First-principles data

| Compound | Space group | Case | Method | V/N [A^3/atom] | measured |
|---|---|---|---|---|---|
| delafossite LaCuO2 | R-3m | +0.8% biaxial strain in the (10-10) plane | HSE06 | 18.2 | unstrained LaCuO2 (R-3m): volume = 18.10 Å³/atom (diffraction) |
| S | C2/c | +0.75% biaxial strain in the (100) plane | r2SCAN+D3(BJ) | 25.5 | unstrained S (Fddd): volume = 26.15 Å³/atom (293 K, diffraction) |